Calculated properties

Task: estimate the GGA-PBEsol result for iron(III) oxychloride (space group Pmmn).
Answer: cell parameter a 3.323 Å, lattice constant b 3.641 Å and unit cell dimension c 8.135 Å
Experiment gives it a = 3.302, b = 3.78, c = 7.917 Å (diffraction, on the paper's own axes).

Task: estimate the r2SCAN+D3 result for lutetium sesquioxide (space group Ia-3).
Answer: average volume per atom 13.8 Å³/atom
When it is measured, the volume is 14.04 Å³/atom (diffraction).

Task: estimate the rVV10 result for orthorhombic diantimony trisulfide.
Answer: B_0 31 GPa
When Sb2S3 (Pnma) is measured, the bulk modulus is 27.2 GPa (300 K, synchrotron powder XRD).

Task: estimate the GGA-PBE result for Ba2ZnV2O8 (space group P2_1/c).
Answer: average volume per atom 15.7 Å³/atom
Experiment gives it a volume of 15.12 Å³/atom (diffraction).

Q: What does r2SCAN+rVV10 give for Ti2AlC MAX phase?
A: The average volume per atom is 13.8 Å³/atom.

Q: What does B3LYP give for γ′-trinickel aluminide (space group Pm-3m)?
A: The E_f is -0.49 eV atom⁻¹.
As measured, it has a formation enthalpy of -36.6 kcal/mol, or -0.397 eV/atom (L1_2).

Q: What does B3LYP give for sodium octaborate (space group P2_1/c)?
A: The computed electronic band gap is 7.37 eV.

Task: estimate the PBE0 result for CoSb2O6 (space group P42/mnm) (remark: in its own antiferromagnetic order).
Answer: magnetization M 0.00 μB/atom

Q: What does r²SCAN give for CaBi2 (space group Cmcm)?
A: The cell parameter a is 4.784 Å, the lattice constant b is 17.467 Å and the unit cell dimension c is 4.490 Å.
Experiment gives it a = 4.721, c = 4.619 Å (ZrSi2-type orthorhombic, 273 K, Cmcm setting, powder X-ray diffraction, on the paper's own axes).

Task: estimate the GGA-PBEsol result for CsCl-type caesium iodide.
Answer: highest Γ phonon frequency (with NAC) 86.7 cm-1 and zone-center LO phonon frequency 86.7 cm-1
In the lab, CsI (Pm-3m) shows a zone-centre LO phonon of 85 cm⁻¹ (CsCl type, infrared reflectivity oscillator fit).

Q: What does r2SCAN+D4 give for Cs2AgF4 (space group Cmce)?
A: The magnetization M is 0.14 μB/atom.
Experimentally, Cs2AgF4 (Cmce) has a saturation moment per atom of 0.1286 μB (saturation magnetization).

Q: What does revTPSS give for ZnIn2Te4 (space group I-4)?
A: The computed electronic band gap is 1.06 eV.
Experiment gives it a band gap of 1.4 eV (indirect, photoconductivity).

Q: What does HSE give for B1 strontium monoxide?
A: The B_0 is 93 GPa.
As measured, it has a bulk modulus of 91 GPa (halite, 298 K, isothermal).

Task: estimate the OFR2 result for Yb (space group Fm-3m).
Answer: cell parameter a 5.104 Å
Experimentally, it has a = 5.46 Å (fcc, 298 K).

Task: estimate the HSE06+D3 result for wolframite-type MnMoO4 (space group P2/c) (remark: D3 may have made this false).
Answer: cell parameter a 4.766 Å, lattice constant b 5.712 Å, unit cell dimension c 4.905 Å and ∠(a, c) 90.60 deg

Task: estimate the r2SCANh result for filled skutterudite CeRu4P12.
Answer: cell parameter a 8.041 Å
Experimentally, it has a = 8.038 Å (X-ray diffraction).